Simulation summary

SevenNet-l3i5 (machine-learned potential) run on Zn5CaO6 in P-4m2, No. 115 finished: energy of formation = -1.63 eV per atom
r2SCANh run on Au4NF in P-43m finished: calculated smallest direct gap = 0.634 eV
DFT (PBE) run on tetragonal LaOF in P4/nmm finished: energy of formation = -3.84 eV per atom [measured: LaOF (R-3m): formation enthalpy -1211 kJ/mol, or -4.184 eV/atom (powder, 298 K, oxide melt drop solution calorimetry)]
DFT (PBEsol) run on natisite-type TiLi2GeO5 finished: mean electron mass = 2.40 electron masses